Simulation summary

Formula, Symmetry, System, measured, Theory, Remark, Result
tetragonal Hg3STe2, "I-4m2, #119", -, -, DFT (PBE), -, average volume per atom 33.4 A^3/atom
tetragonal Mn3Cu3HgAl5, "P4mm, #99", -, -, MACE-MPA-0 (machine-learned potential), without LO-TO splitting, highest-frequency Γ mode without LO–TO splitting 299 1/cm
InAsS4, -, "isolated sheet, +1% biaxial strain in its plane", -, revPBE, "doubtful: the average over energy may be far from the value at the Fermi level itself, and can even change the other way", electronic density of states near the Fermi level (within about 0.2 eV) 0.410 states/eV per atom
orthorhombic BaFeBO4, "Cccm, #66", -, -, r2SCAN meta-GGA, -, net magnetization 0.00 μ_B/atom
orthorhombic Ga2Al2SbAs3, "Amm2, #38", +0.75% uniaxial strain along [010], -, PET-OMat-S (machine-learned potential), -, average volume per atom 25.3 A^3/atom
corundum-type Ga2O3, -, +1.6% biaxial strain in the (0001) plane, -, MACE-MPA-0 (machine-learned potential), -, strain energy per atom 6.410 meV atom⁻¹; average in-plane stress (σ_xx + σ_yy)/2 (tensile > 0) 6.322 GPa
trigonal TiReS3Se, "P3m1, #156", -1% biaxial strain in the (0001) plane, -, PBE+D3(BJ), -, average volume per atom 17.9 A^3/atom
rhombohedral ZnTlGaO4, "R3m, #160", on the lattice of ZnTlAlO4, -, PBE0, -, calculated band gap 2.61 eV
cubic Ba2AlTaO6, "Fm-3m, #225", -, -, WC, doubtful: it includes the strain energy of another functional's geometry, ΔH_f -3.09 eV per atom
SnTiS2Se2, -, isolated sheet, -, r2SCAN meta-GGA, -, avg. NN distance r_NN 2.519 Å; z_max − z_min of the atomic positions 2.965 Å; lattice parameter a 3.614 Å; unit-cell edge length b 6.429 Å; average distance from the Ti site to its 6 nearest neighbors 2.531 Å
cubic BaSnN3, "Pm-3m, #221", at 1.5 GPa, -, PW91, -, calculated band gap 0.00 eV
tetragonal LaNiBN, "P4/nmm, #129", +1.5% biaxial strain in the (100) plane, unstrained LaNiBN (P4/nmm): volume = 13.29 Å³/atom (diffraction), PET-MAD-S 1.6 (machine-learned potential), -, average volume per atom 13.1 A^3/atom
tetragonal CuAlO2, "P4mm, #99", -, -, DFT (PBEsol), -, lowest optical-branch frequency at the BZ center (negative for an imaginary mode) -327.0 1/cm
IrNi3Ge2Si2, Pm, +4.5% biaxial strain in the (100) plane, -, DFT (PBEsol), -, average volume per atom 13.8 A^3/atom
Ta2O5, Cmmm, "-3.6% biaxial strain in the (001) plane, other dimensions held", -, DFT (PBEsol), -, strain energy per atom 77.34 meV atom⁻¹; average in-plane stress (σ_xx + σ_yy)/2 (tensile > 0) -26.95 GPa
monoclinic ScInAl2N4, "Pm, #6", "+1.5% biaxial strain in the (100) plane, other dimensions held", -, DFT (PBEsol), -, avg. NN distance r_NN 1.964 Å; shortest bond length from Sc to its first coordination sphere 2.082 Å; longest Sc–X distance (X = first-shell neighbor) 2.166 Å